{"formula": "monoclinic TaS2Cl2", "sg": "C2/m", "case": "(0 0 1)-oriented surface", "xc": "band alignment in G0W0 (on r2SCAN's bands)", "ionization energy (G0W0) [eV]": 6.27, "depth of the G0W0 conduction band minimum below the vacuum level at the most stable surface [eV]": 3.51}
{"formula": "orthorhombic Ag2HgOBr2", "sg": "Cmc21", "case": "(1 0 0)-oriented surface", "xc": "band alignment in G0W0 (on r2SCAN's bands)", "ionization energy (G0W0) [eV]": 7.28, "depth of the G0W0 conduction band minimum below the vacuum level at the most stable surface [eV]": 5.39}
{"formula": "monoclinic PdAu2TiO6", "sg": "C2/m", "case": "(0 0 1)-oriented surface", "xc": "band alignment in G0W0 (on r2SCAN's bands)", "ionization energy (G0W0) [eV]": 7.44, "depth of the G0W0 conduction band minimum below the vacuum level at the most stable surface [eV]": 5.14}
{"formula": "rhombohedral CaHgO2", "sg": "R-3m", "case": "(01-12)-oriented surface", "xc": "band alignment in G0W0 (on r2SCAN's bands)", "ionization energy (G0W0) [eV]": 6.76, "depth of the G0W0 conduction band minimum below the vacuum level at the most stable surface [eV]": 2.37}
{"formula": "defect chalcopyrite HgGa2Se4", "case": "(1 0 0)-oriented surface", "xc": "band alignment in G0W0 (on r2SCAN's bands)", "ionization energy (G0W0) [eV]": 7.23, "depth of the G0W0 conduction band minimum below the vacuum level at the most stable surface [eV]": 5.25}
{"formula": "Li2PbF6", "sg": "P-31m", "case": "(0001) surface", "xc": "band alignment in G0W0 (on r2SCAN's bands)", "ionization energy (G0W0) [eV]": 12.28, "depth of the G0W0 conduction band minimum below the vacuum level at the most stable surface [eV]": 5.07}
{"formula": "orthorhombic CsPbCl3", "sg": "Pnma", "case": "(110) surface", "xc": "band alignment in G0W0 (on r2SCAN's bands)", "ionization energy (G0W0) [eV]": 6.82, "depth of the G0W0 conduction band minimum below the vacuum level at the most stable surface [eV]": 2.47, "measured": "CsPbCl3 (Pnma): ionisation energy = 6.8 eV (film, UPS aligned with DFT DOS)"}
{"formula": "monoclinic TlAlF6", "sg": "P21/c", "case": "(0 0 1)-oriented surface", "xc": "band alignment in G0W0 (on r2SCAN's bands)", "ionization energy (G0W0) [eV]": 12.82, "depth of the G0W0 conduction band minimum below the vacuum level at the most stable surface [eV]": 5.67}
{"formula": "tetragonal InSbO4", "sg": "I41md", "case": "(1 0 0)-oriented surface", "xc": "band alignment in G0W0 (on r2SCAN's bands)", "ionization energy (G0W0) [eV]": 9.24, "depth of the G0W0 conduction band minimum below the vacuum level at the most stable surface [eV]": 6.54}
{"formula": "monoclinic InAsO4", "sg": "P2/c", "case": "(0 1 0)-oriented surface", "xc": "band alignment in G0W0 (on r2SCAN's bands)", "ionization energy (G0W0) [eV]": 10.16, "depth of the G0W0 conduction band minimum below the vacuum level at the most stable surface [eV]": 6.48}
{"formula": "orthorhombic V2MoO8", "sg": "Pmn21", "case": "(0 1 0)-oriented surface", "xc": "band alignment in G0W0 (on r2SCAN's bands)", "ionization energy (G0W0) [eV]": 9.13, "depth of the G0W0 conduction band minimum below the vacuum level at the most stable surface [eV]": 6.41}
{"formula": "PbZrSi2O8", "sg": "I-4m2", "case": "(100) surface", "xc": "band alignment in G0W0 (on r2SCAN's bands)", "ionization energy (G0W0) [eV]": 9.40, "depth of the G0W0 conduction band minimum below the vacuum level at the most stable surface [eV]": 5.86}
{"formula": "monoclinic BaTeO3", "sg": "P21/m", "case": "(0 0 1)-oriented surface", "xc": "band alignment in G0W0 (on r2SCAN's bands)", "ionization energy (G0W0) [eV]": 6.42, "depth of the G0W0 conduction band minimum below the vacuum level at the most stable surface [eV]": 1.69}
{"formula": "tetragonal LuBiO4", "sg": "I-4m2", "case": "(1 0 0)-oriented surface", "xc": "band alignment in G0W0 (on r2SCAN's bands)", "ionization energy (G0W0) [eV]": 7.54, "depth of the G0W0 conduction band minimum below the vacuum level at the most stable surface [eV]": 4.94}
{"formula": "α-GeSe", "case": "(1 0 0)-oriented surface", "xc": "band alignment in G0W0 (on r2SCAN's bands)", "ionization energy (G0W0) [eV]": 5.50, "depth of the G0W0 conduction band minimum below the vacuum level at the most stable surface [eV]": 3.94, "measured": "ionisation energy = 5.12 eV (orthorhombic layered, (100) face, UPS); GeSe (Pnma): electron affinity = 4.27 eV (ionisation energy less the band gap)"}
{"formula": "BaBi2O6", "sg": "P-31m", "case": "(0001) surface", "xc": "band alignment in G0W0 (on r2SCAN's bands)", "ionization energy (G0W0) [eV]": 6.22, "depth of the G0W0 conduction band minimum below the vacuum level at the most stable surface [eV]": 3.27}
{"formula": "trigonal GaAlSeS2", "sg": "P-3m1", "case": "(0001)-oriented surface", "xc": "band alignment in G0W0 (on r2SCAN's bands)", "ionization energy (G0W0) [eV]": 8.37, "depth of the G0W0 conduction band minimum below the vacuum level at the most stable surface [eV]": 5.28}
{"formula": "TiP2O7", "sg": "P21", "case": "(100) surface", "xc": "band alignment in G0W0 (on r2SCAN's bands)", "ionization energy (G0W0) [eV]": 10.73, "depth of the G0W0 conduction band minimum below the vacuum level at the most stable surface [eV]": 5.00}
{"formula": "rhombohedral InF3", "sg": "R-3c", "case": "(10-10)-oriented surface", "xc": "band alignment in G0W0 (on r2SCAN's bands)", "ionization energy (G0W0) [eV]": 13.21, "depth of the G0W0 conduction band minimum below the vacuum level at the most stable surface [eV]": 4.71}
{"formula": "tetragonal TlGaS2", "sg": "I4/mcm", "case": "(1 1 0)-oriented surface", "xc": "band alignment in G0W0 (on r2SCAN's bands)", "ionization energy (G0W0) [eV]": 5.47, "depth of the G0W0 conduction band minimum below the vacuum level at the most stable surface [eV]": 3.74}
{"formula": "alpha-PbO2-type SnO2", "sg": "Pbcn", "case": "(110) surface", "xc": "band alignment in G0W0 (on r2SCAN's bands)", "ionization energy (G0W0) [eV]": 9.29, "depth of the G0W0 conduction band minimum below the vacuum level at the most stable surface [eV]": 5.61, "measured": "SnO2 (P42/mnm): ionisation energy = 8.6 eV; SnO2 (rutile, P42/mnm): electron affinity = 4.5 eV (approximate, from conduction band minimum versus vacuum)"}
{"formula": "monoclinic Si2O3Cl2", "sg": "C2", "case": "(0 0 1)-oriented surface", "xc": "band alignment in G0W0 (on r2SCAN's bands)", "ionization energy (G0W0) [eV]": 10.88, "depth of the G0W0 conduction band minimum below the vacuum level at the most stable surface [eV]": 1.16}
{"formula": "tetragonal ordered ZnTe0.5Se0.5", "sg": "P-4m2", "case": "(1 0 0)-oriented surface", "xc": "band alignment in G0W0 (on r2SCAN's bands)", "ionization energy (G0W0) [eV]": 6.37, "depth of the G0W0 conduction band minimum below the vacuum level at the most stable surface [eV]": 4.11}
{"formula": "delafossite AgGaO2", "sg": "R-3m", "case": "(01-12)-oriented surface", "xc": "band alignment in G0W0 (on r2SCAN's bands)", "ionization energy (G0W0) [eV]": 6.47, "depth of the G0W0 conduction band minimum below the vacuum level at the most stable surface [eV]": 4.32}
{"formula": "triclinic ordered W0.5Mo0.5O3", "sg": "P-1", "case": "(0 0 1)-oriented surface", "xc": "band alignment in G0W0 (on r2SCAN's bands)", "ionization energy (G0W0) [eV]": 9.00, "depth of the G0W0 conduction band minimum below the vacuum level at the most stable surface [eV]": 5.68}
{"formula": "trigonal GaAlWO6", "sg": "P312", "case": "(0001)-oriented surface", "xc": "band alignment in G0W0 (on r2SCAN's bands)", "ionization energy (G0W0) [eV]": 9.90, "depth of the G0W0 conduction band minimum below the vacuum level at the most stable surface [eV]": 6.12}
{"formula": "triclinic Tl5GaS4", "sg": "P-1", "case": "(0 0 1)-oriented surface", "xc": "band alignment in G0W0 (on r2SCAN's bands)", "ionization energy (G0W0) [eV]": 5.13, "depth of the G0W0 conduction band minimum below the vacuum level at the most stable surface [eV]": 3.28}
{"formula": "monoclinic PbP2O7", "sg": "P21", "case": "(0 0 1)-oriented surface", "xc": "band alignment in G0W0 (on r2SCAN's bands)", "ionization energy (G0W0) [eV]": 11.75, "depth of the G0W0 conduction band minimum below the vacuum level at the most stable surface [eV]": 7.05}
{"formula": "Al2WO6", "sg": "P-31m", "case": "(0001) surface", "xc": "band alignment in G0W0 (on r2SCAN's bands)", "ionization energy (G0W0) [eV]": 9.88, "depth of the G0W0 conduction band minimum below the vacuum level at the most stable surface [eV]": 5.73}